Calculated properties

formula	symmetry	system	experimental value	theory	remark	result
BaSeS₃	P2₁/m	-	-	SevenNet-l3i5 (machine-learned potential)	-	volume 29.0 A^3/atom
ilmenite NiTiO₃	-	-	volume = 10.11 Å³/atom (diffraction)	DFT (r2SCAN)	-	volume 10.0 A^3/atom
TaMoS₂Se₂	Cm	two-dimensional structure, 2-layer stack	-	MS2	doubtful	work function Φ 5.85 eV
ordered Zn₀.₅Cd₀.₅Se	P4̄m2	-	-	PET-OMAD-S (machine-learned potential)	-	frequency of the highest optical mode at Γ in the computed cell 201.3 cm⁻¹; mixing enthalpy with respect to F4̄3m CdSe and F4̄3m ZnSe 12.05 meV/atom
orthorhombic NiGe	-	(100) surface, 10.8 Å thick film	-	DFT (LDA)	-	electronic DOS in a window of about ±0.2 eV centered on the Fermi energy 0.410 states/eV per atom
SnSSe	P3m1	Mo substituting for Sn (next to 6 S), 1 in 8	-	DFT (LDA)	-	ΔE_sub -0.29 eV
NiAs-type NiTe	-	-	-	DFT (PBEsol)	-	electronic DOS in a window of about ±0.2 eV centered on the Fermi energy 0.580 states/eV per atom
TiNbSi₄	F222	(110) surface, 6.2 Å thick film	-	DFT (r2SCAN)	-	E_surf 2.49 J/m²